Compound; Symmetry; Case; Theory; Result; experiment
La7Ir3; P63mc; -; r2SCAN; "unit-cell parameter a 10.15 angstrom; c-axis length 6.625 angstrom"; a = 10.238, c = 6.469 Å (hexagonal Th7Fe3 type, diffraction)
TaRh3; P63/mmc; (0001) surface, 13.3 Å film; PBEsol; electronic density of states near the Fermi level (within about 0.2 eV) 0.866 states/eV per atom; -